Mg3ZnO4 [Cmmm], -1% biaxial strain in the (001) plane / GGA-PBEsol / calculated band gap: 3.39 eV
CdZnO2 [No. 156] / BLYP (remark: doubtful: the gap is so narrow that the bands may be crossed or inverted) / calculated band gap: 0.11 eV
ScPtSn2 [No. 123] / GGA-PBEsol / calculated band gap: 0.00 eV
hexagonal LaCl3 / HSE / calculated band gap: 5.68 eV; vs observed: band gap = 7.0 eV
TiCoNi2Al2 [No. 38], at 8 GPa / WC / calculated band gap: 0.00 eV
In5P3As2 [No. 160], +2.4% biaxial strain in the (0001) plane / GGA-PBE (remark: doubtful: the gap is so narrow that the bands may be crossed or inverted) / calculated band gap: 0.13 eV; vs observed: In5P3As2 (alloy, F-43m): band gap = 0.93 eV (film, 4 K, photoluminescence)
Cd2SeTe [No. 160] / SCAN / calculated band gap: 0.48 eV
GeSi3O8 [No. 149], P312 order with 38% unlike pairs / TPSS / calculated band gap: 4.85 eV
GaVS4 [Cmmm], at 5 GPa / RPBE / calculated band gap: 0.00 eV
SnGe2Si [No. 8], R3m order with 25% unlike pairs / LDA / calculated band gap: 0.00 eV
Sc3Ga2AlN6 [Cm], +1.6% biaxial strain in the (100) plane / GGA-PBEsol / calculated band gap: 2.20 eV
wurtzite BeS / GW (G0W0@PBEsol) / calculated band gap: 4.97 eV; vs observed: BeS (F-43m): band gap = 5.5 eV
anatase-type ZrO2 [No. 141], -1.5% uniaxial strain along [001] / PBE0@PBE / calculated band gap: 6.54 eV; vs observed: unstrained ZrO2 (P21/c): band gap = 5.5 eV
Ga2Al2N3Sb [No. 6] / r²SCAN / calculated band gap: 0.00 eV
WMoS3Se [R3m], -3% biaxial strain in the (0001) plane / rev-vdW-DF2 / calculated band gap: 0.95 eV
CdI2-type MgI2 / HSE06@PBE / calculated band gap: 4.44 eV
K3TaNb2O9 [Cm], +2% biaxial strain in the (100) plane / HSE06@PBE / calculated band gap: 3.88 eV
Mg4SSe3 [No. 156] / GGA-PBEsol / calculated band gap: 2.66 eV
PtPdNi2 [R3m] / GGA-PBEsol / calculated band gap: 0.00 eV
Hf2TiMoSi4 [Pmmm], at 16 GPa / GGA-PBE / calculated band gap: 0.00 eV
CTiO4 [Pmn21] / GGA-PBE / calculated band gap: 0.72 eV
ZrSiO4 [F-43m] / HSE03 / calculated band gap: 6.14 eV; vs observed: ZrSiO4 (body-centred tetragonal, I41/amd): band gap = 6.5 eV (approximate experimental value)
PbSiS3 [No. 161], -2% uniaxial strain along [0001] / WC / calculated band gap: 1.25 eV
cubic BaTiO3 [No. 221], -2% biaxial strain in the (001) plane / GW (G0W0@PBE) / calculated band gap: 2.98 eV; vs observed: unstrained BaTiO3 (Pm-3m): band gap = 3.41 eV (thermal gap from high-temperature equilibrium conductivity (above 600 C), conductivity minimum vs PO2)